Computed values

Ac2MgHfS6 (P2_1/c), (10-2) face by r²SCAN+rVV10 -> surface energy 0.92 J/m2
Zn3Re4Si5O6N10 (R3m), no spin by r2SCAN -> formation energy -1.16 eV/atom
ThRu2Be2 (Fddd) by r2SCAN -> volume 15.7 Å³/atom
monoclinic yttrium oxytungstate by r2SCAN -> density 6.79 g/cm³, energy above competing phases -52 meV/atom, cohesive energy 7.02 eV/atom; vs expt.: Y2WO6 (P21/m): density = 6630 kg/m³, or 6.63 g/cm³
Zr4C2O (C2/m) by r2SCAN -> formation energy -1.43 eV/atom
K7LaIrTa7O24 (R3m) by r²SCANh -> formation energy -2.85 eV/atom
Li2BaSnS4 (I-42m) by HSE06 -> theoretical least direct gap 3.58 eV, theoretical band gap with spin-orbit coupling 3.58 eV; vs expt.: band gap = 3.07 eV (powder), band gap = 3.07 eV (tetragonal)
CoP (Pnma), (210) surface by r2SCAN -> surface energy 1.21 J/m2